LiTaF6 (R-3): calculated and measured properties

Lattice constant c: calculated: DFT-r2SCAN 13.61 Å; DFT-PBEsol 13.6 Å; DFT-PBE 13.77 Å | lab: 13.618 Å (299 K, synchrotron powder XRD)
Lattice constant a: calculated: DFT-r2SCAN 5.125 Å; DFT-PBE 5.618 Å; DFT-PBEsol 5.473 Å | lab: 5.32 Å (299 K, synchrotron powder XRD)